Calculated properties

Formula; Symmetry; System; Method; Remark; Volume [Å³/atom]; experiment
BiVF6; R-3, #148; -; PBEsol; doubtful: two programs disagree under PBEsol; 16; -
MnFe2Pt2Ni5; P4mm, #99; uniaxially strained by -1.2% along [001]; PBEsol; -; 12; -
C6Al2Cl10N2S4; P-1, #2; at 1.5 GPa; r2SCAN+D3(BJ); -; 20; C6Al2Cl10N2S4 (P-1) at ambient pressure: volume = 22.63 Å³/atom (293 K, diffraction)
BiNbO4; C2/c, #15; biaxially strained by -1.5% in the (010) plane; r²SCAN; -; 13; unstrained BiNbO4 (P-1): volume = 13.55 Å³/atom (diffraction)
C12H8AuN5O3; C2, #5; -; r2SCAN+D3(BJ); -; 11; -
AgCu3; C2/m, #12; biaxially strained by +2.4% in the (001) plane; PBEsol; -; 13; -
PbTi2SnO6; Amm2, #38; -; SevenNet-l3i5 (machine-learned potential); -; 14; -
PbNb2S6; P-31m, #162; -; SevenNet-l3i5 (machine-learned potential); -; 24; -
NaNi2In2; C2/m; -; r²SCAN; -; 20; -
CoPt4; I4/mmm, #139; -; r2SCAN-L; -; 15; -
Y3GaSe2; C2/m, #12; -; PET-OMat-S (machine-learned potential); -; 25; -
C10H16N2S2; P-1, #2; at 1 GPa; rVV10; -; 9; -
CdClI; P21/m; -; HSE06+D3; -; 33; -
CuAl2-type Cr2B; -; at 1.5 GPa; r2SCAN-L; -; 9; Cr2B (I4/mcm) at ambient pressure: volume = 9.67 Å³/atom (diffraction)
Cd3ZnS2Se2; R-3m, #166; -; MACE-MPA-0 (machine-learned potential); -; 21; -
MnB2GeO6; R-3, #148; magnetic moments reversed on every other (10-10) plane; HSE06; -; 9; -
PtCo3Al4; P4/mmm, #123; -; r²SCAN; -; 12; -
YIr2Zn3; P6/mmm, #191; -; HSE06; -; 17; -
Bi2TeI; R-3m, #166; biaxially strained by -2.4% in the (0001) plane; rev-vdW-DF2; -; 37; -
Hf4Zr2GaBi2; Amm2, #38; -; HISS; -; 22; -
C8H24In2N2; P21/c, #14; -; HSE06+D3; doubtful: two programs disagree under rVV10; 10; -
Zr2W3TiC6; P4mm, #99; biaxially strained by +2% in the (100) plane; PBEsol; -; 11; -
Y2Sc2O; P4/mmm, #123; -; PBEsol; -; 21; -
Lu2C; R-3m, #166; -; HISS; -; 21; -